DFT results

PdSr2O3 (space group Immm) was studied in r²SCAN, where its volume equals 15.1 Å³/atom. Measurements on it find a volume of 15.05 Å³/atom (diffraction).